## monoclinic C6F6 [P21/c, monoclinic]
r2SCAN+D3(BJ) results
volume: 12 Å^3/atom
observed: C6F6 (I41/a): volume 12.62 Å³/atom (125 K, diffraction)

## orthorhombic Hg3TeSe2 [Cmc21, orthorhombic], under uniaxial strain of -2% in the [001] direction
DFT (PBEsol) results
volume: 31 Å^3/atom

## rhombohedral Au3NbS3Se [R3m, rhombohedral]
r2SCAN meta-GGA results
volume: 26 Å^3/atom

## rhombohedral BaRa2Ga3Si3H3 [R3, rhombohedral]
DFT (PBEsol) results
volume: 21 Å^3/atom

## TiNiPt2AlGa [Pmm2], Pmm2 order with 0% unlike pairs
DFT (PBEsol) results
volume: 14 Å^3/atom

## tetragonal PbCd4Se2Te3 [I-4m2, tetragonal]
DFT (PBEsol) results
volume: 34 Å^3/atom

## orthorhombic Ag2CdGeS2Se2 [Fmm2, orthorhombic]
SevenNet-0 (machine-learned potential) results
volume: 26 Å^3/atom

## anti-ThCr2Si2-type La2BiO2
DFT (PBEsol) results
volume: 23 Å^3/atom